First-principles data

lithium indium telluride LiInTe2 [P-3m1] by revTPSS -> average volume per atom 27 Å^3/atom
TaSi5C6 [P3m1] by GFN1-xTB (tight binding) -> average volume per atom 12 Å^3/atom
intermetallic Hf2NiIr [Fm-3m] by PBEsol -> average volume per atom 16 Å^3/atom
HfSc3Ga4Sb4 [I4mm] by PET-MAD-S 1.6 (machine-learned potential) -> average volume per atom 22 Å^3/atom
NbCo5 [Cmmm] by MACE-MPA-0 (machine-learned potential) -> average volume per atom 12 Å^3/atom
BaAg2SiSTe3 [Cm] by r2SCAN -> average volume per atom 30 Å^3/atom
Ru6GeSi2 [P-62m] by HSE06 -> average volume per atom 13 Å^3/atom
TeAsF [P3m1] by r2SCAN+D3(BJ) -> average volume per atom 21 Å^3/atom
alpha-AgGaO2 [R-3m] by r2SCAN -> average volume per atom 12 Å^3/atom [experiment: AgGaO2 (Pna21): volume 13.59 Å³/atom (293 K, diffraction)]
intermetallic CrNi2Ag [P4/mmm], at 5 GPa by PBEsol -> average volume per atom 12 Å^3/atom
gadolinium cobalt germanide GdCoGe3 [Fmm2] by MACE-MPA-0 (machine-learned potential) -> average volume per atom 18 Å^3/atom
TeO2 [Fdd2] by HSE06 (remark: doubtful: it relaxed to a cell whose proportions differ from the given one's by over 8%) -> average volume per atom 16 Å^3/atom [experiment: TeO2 (P41212): volume 14.66 Å³/atom (diffraction)]
cubic Li2S by PBEsol -> average volume per atom 15 Å^3/atom [experiment: volume 15.62 Å³/atom (diffraction)]
Be2SeS [Cmmm] by HSE06 -> average volume per atom 16 Å^3/atom
Zn2Hg4S3Se3 [P3m1], -1.5% biaxial strain in the (0001) plane by r2SCAN -> average volume per atom 25 Å^3/atom
barium lutetium oxide Ba3Lu4O9 [R32], -1% biaxial strain in the (0001) plane by SevenNet-0 (machine-learned potential) -> average volume per atom 16 Å^3/atom [experiment: unstrained Ba3Lu4O9 (R3): volume 16.24 Å³/atom (diffraction)]
intermetallic TaIrRhAl [R3m] by r2SCAN -> average volume per atom 15 Å^3/atom
stannite CdCu2GeTe4 by MN15 -> average volume per atom 29 Å^3/atom
SrRaSTe [R3m] by PET-MAD-S 1.6 (machine-learned potential) -> average volume per atom 37 Å^3/atom
magnesium indium aluminum selenide MgInAlSe4 [I-4] by PET-OMAD-S (machine-learned potential) -> average volume per atom 27 Å^3/atom
ordered AgCd0.5Zn1.5GaS4 [P1] by PBEsol -> average volume per atom 21 Å^3/atom
ordered Cd0.5Mg0.5S0.75Se0.25 [Pmm2] by LDA -> average volume per atom 24 Å^3/atom
calcium iridium manganese silicide CaIrMnSi2 [I-4m2] by PBEsol -> average volume per atom 16 Å^3/atom
Ti4C2SSe [P-6m2] by r2SCAN -> average volume per atom 13 Å^3/atom